Computed values

| formula | symmetry | method | volume per atom [Å³/atom] | measured |
|---|---|---|---|---|
| BaLa2SBr4 | I4/mcm | HSE06+D3 | 28 | - |
| rock-salt RbBr | - | PBE | 43 | volume 40.65 Å³/atom (diffraction) |